Calculated properties

We ran DFT (r2SCAN) on Na2Ga2SSe3 (No. 5) and found that its formation enthalpy is -1.05 eV per atom.
We ran DFT (PBEsol) on GaAl4As3Bi2 (No. 160) (remark: without LO-TO splitting) and found that its top zone-centre optical mode is 347 cm^-1.
We ran PET-OMat-S (machine-learned potential) on chalcopyrite magnesium silicon diphosphide (+1% [100] uniaxial strain) and found that its cell volume per atom is 21.2 Å³/atom. As measured, unstrained MgSiP2 (I-42d) has a volume of 20.65 Å³/atom (diffraction).
We ran DFT (r2SCAN) on Lu5Co4Cu (P4/mmm) and found that its ρ is 10.92 g/cm3, its avg. NN distance rNN is 2.829 Å, its length of lattice vector a is 3.300 Å, its unit-cell edge length c is 16.40 Å and its d_avg (Lu site to first-shell neighbours) is 2.939 Å.